Compound & Space group & Method & Remark & Result & lab value \\
\hline
Ta3N5 (tantalum(V) nitride) & Cmcm & the RPA on formation and cohesion (on r²SCAN's orbitals) & - & ΔE_f^RPA -1.06 eV/atom; E_coh (RPA) 7.07 eV/atom & formation enthalpy -849.8 kJ/mol, or -1.101 eV/atom (powder, high-temperature oxide melt drop solution calorimetry) \\
B2 FeCo & Pm-3m & the RPA on formation and cohesion (on r²SCAN's orbitals) & from ferromagnetic hcp Co & ΔE_f^RPA -0.11 eV/atom & - \\
Mo5B3 & I4/mcm & the RPA on formation and cohesion (on r²SCAN's orbitals) & - & ΔE_f^RPA -0.36 eV/atom; E_coh (RPA) 6.42 eV/atom & - \\
Sc3SbSe2 & R-3m & the RPA on formation and cohesion (on r²SCAN's orbitals) & - & ΔE_f^RPA -1.51 eV/atom; E_coh (RPA) 4.72 eV/atom & - \\
Sn2Nb & Fddd & the RPA on formation and cohesion (on r²SCAN's orbitals) & from white Sn & ΔE_f^RPA -0.25 eV/atom & - \\
ordered Ge0.25Si0.75 & P-4m2 & the RPA on formation and cohesion (on r²SCAN's orbitals) & - & ΔE_f^RPA 0.00 eV/atom; E_coh (RPA) 4.31 eV/atom & - \\
TiCoNi2 & Amm2 & the RPA on formation and cohesion (on r²SCAN's orbitals) & from hcp Ti and ferromagnetic hcp Co & ΔE_f^RPA -0.32 eV/atom & - \\
Co3Fe2Mn & P4/mmm & the RPA on formation and cohesion (on r²SCAN's orbitals) & from α-Mn and ferromagnetic hcp Co & ΔE_f^RPA -0.09 eV/atom & - \\
ordered In0.5Ga0.5N & Pmc2_1 & the RPA on formation and cohesion (on r²SCAN's orbitals) & from fcc In & ΔE_f^RPA -0.30 eV/atom & - \\
Zr3GeN2 & P6_3/mmc & the RPA on formation and cohesion (on r²SCAN's orbitals) & from hcp Zr & ΔE_f^RPA -1.43 eV/atom & - \\
eta-Ta2N3 & Pnma & the RPA on formation and cohesion (on r²SCAN's orbitals) & - & ΔE_f^RPA -1.11 eV/atom; E_coh (RPA) 7.20 eV/atom & - \\
Nb2ZrC2 & Immm & the RPA on formation and cohesion (on r²SCAN's orbitals) & from hcp Zr & ΔE_f^RPA -0.75 eV/atom & - \\
Zr2Hf3N4 & C2/m & the RPA on formation and cohesion (on r²SCAN's orbitals) & from hcp Zr & ΔE_f^RPA -1.63 eV/atom & - \\
Sn4RhNi & P4/mmm & the RPA on formation and cohesion (on r²SCAN's orbitals) & from white Sn & ΔE_f^RPA -0.36 eV/atom & - \\
W2N3 (ditungsten trinitride) & Cm & the RPA on formation and cohesion (on r²SCAN's orbitals) & - & ΔE_f^RPA -0.39 eV/atom; E_coh (RPA) 6.63 eV/atom & - \\
BiCa2 & I4/mmm & the RPA on formation and cohesion (on r²SCAN's orbitals) & - & ΔE_f^RPA -0.87 eV/atom; E_coh (RPA) 2.75 eV/atom & - \\
Sn3Sc5 & P6_3/mcm & the RPA on formation and cohesion (on r²SCAN's orbitals) & from white Sn & ΔE_f^RPA -0.77 eV/atom & - \\
BiCo2O6 & P42/mnm & the RPA on formation and cohesion (on r²SCAN's orbitals) & from ferromagnetic hcp Co & ΔE_f^RPA -0.88 eV/atom & - \\
AgY & Pm-3m & the RPA on formation and cohesion (on r²SCAN's orbitals) & - & ΔE_f^RPA -0.32 eV/atom; E_coh (RPA) 3.83 eV/atom & formation enthalpy -53.6 kJ/mol \\
Sn3Ce & Pm-3m & the RPA on formation and cohesion (on r²SCAN's orbitals) & from white Sn & ΔE_f^RPA -0.56 eV/atom & formation enthalpy -49.08 kcal/mol (AuCu3 type, 298 K, DTA) \\
AgLaSb2 & P4/nmm & the RPA on formation and cohesion (on r²SCAN's orbitals) & - & ΔE_f^RPA -0.80 eV/atom & - \\